DFT results

ordered AgIn0.5Ga0.5O2 (P-3m1, No. 164) / HISS / calculated band gap by HISS 2.57 eV / calculated excess of the least direct gap over the band gap by HISS 1.09 eV
AgMg2InSe4 (Pmn21, No. 31) / r2SCAN / magnetic moment 0.00 μB/atom
MnSn2 (I4/mcm, No. 140) / r2SCAN / volume 21.1 Å³/atom [measured: volume 20.13 Å³/atom (diffraction)]
Tb5Zn4Tl (P4/mmm, No. 123), (111) slab / r2SCAN / surface energy 1.13 J/m2
Ta2Ga (I4/mcm, No. 140), (211) slab, slab: large / r2SCAN / adsorption energy of H by r2SCAN -1.17 eV
Mn6AlGe (P4/mmm) / r²SCAN+rVV10 / shear modulus 86 GPa / Young's modulus 210 GPa
ZrRh (Cmcm, No. 63), (111) slab / r2SCAN / surface energy 1.79 J/m2
ordered Mg0.5Cd0.5Te (I-42d, No. 122) / HSE06 / calculated band gap 2.45 eV
Ba3ZnTa2O9 (P-3m1) / r2SCAN / formation energy -3.11 eV/atom
Sr2Cu2ZrS5 (C2/m, No. 12) / r2SCAN / formation energy -1.65 eV/atom
K2Sr3Br8 (C2/m, No. 12) / r2SCAN / formation energy -2.27 eV/atom
tetragonal BaO2, (001) slab, against: CdTe / band alignment in DD-RSH-CAM (as a correction to r²SCAN+rVV10) / barrier for electrons from CdTe by DD-RSH-CAM 2.94 eV / barrier for holes from CdTe by DD-RSH-CAM 0.75 eV / limiting barrier from CdTe by DD-RSH-CAM 0.75 eV
Cu4AuZn (P21/m) / r2SCAN / magnetic moment 0.00 μB/atom
Zr3N2 (R-3c, No. 167) / r²SCAN+rVV10 / bulk modulus 210 GPa
Y4PtS2 (Cmcm, No. 63) / r2SCAN / shear modulus 45 GPa / Young's modulus 113 GPa
inverse trirutile Mn2TeO6 (P42/mnm, No. 136) / HSE06 / calculated least direct gap 2.37 eV
monoclinic Cu6Sn5 / r2SCAN / density 8.33 g/cm³ / energy above competing phases 18 meV/atom / cohesive energy 3.57 eV/atom / states at Fermi level 0.30 per eV per atom [measured: Cu6Sn5 (η, P63/mmc): density 8.28 g/cm³ (298 K)]
BaSiO3 (P212121) / HSE06 / calculated band gap 6.38 eV
MoCr7 (R-3m, No. 166) / r2SCAN / formation energy 0.06 eV/atom
LaO(O2) (Cmcm, No. 63) / HSE06 (remark: the magnetic order is undecided) / largest atomic moment 0.34 μB / magnetisation 0.00 T / lead of parallel spins over the best other order 0.0 meV per magnetic atom
CsCl-type CaCd, (321) slab / r2SCAN / surface energy 0.75 J/m2
HfBr (R-3m, No. 166) / r²SCAN+rVV10 / bulk modulus 46 GPa
cubic Laves phase LaAl2 (Fd-3m, No. 227) / r²SCAN+rVV10 / volume 22.2 Å³/atom
Sr3IrO6 (P21/c, No. 14) / HSE06 / calculated band gap 1.95 eV
Cu2CdSiSe3S (Cm, No. 8) / HSE06 / calculated least direct gap 1.71 eV / calculated band gap with spin-orbit coupling 1.67 eV
BeAl2SiN4 (I-42m, No. 121), (101) slab / r2SCAN / surface energy 3.06 J/m2
Sb2S (P-3m1, No. 164) / r²SCAN+rVV10 / shear modulus 21 GPa / Young's modulus 54 GPa
ordered Mg0.8Hg0.2S (I-4, No. 82) / r2SCAN / volume 23.3 Å³/atom
LaAg8Te6 (R-3) / r²SCAN+rVV10 / density 7.47 g/cm³ / energy above competing phases 44 meV/atom / cohesive energy 3.32 eV/atom / states at Fermi level 0.35 per eV per atom
ZrO2 (P42/nmc, No. 137), start: r²SCAN / G₀W₀@r²SCAN / least direct gap by G0W0 from r2SCAN 6.15 eV / excess of the least direct gap over the band gap by G0W0 from r2SCAN 0.09 eV [measured: ZrO2 (tetragonal, P42/nmc): smallest direct gap 5.87 eV (film, nanostructure, 5 nm layers in Al2O3 nanolaminate, Al2O3 absorption subtracted, optical transmission and reflection)]
Ca12RhV7O32 (P1, No. 1) / r2SCAN / bulk modulus 86 GPa
orthorhombic Ca2Si (Pnma, No. 62) / HSE06 / calculated band gap 0.66 eV [measured: band gap 0.9 eV (298 K, from conductivity slope or optical absorption edge, not stated which)]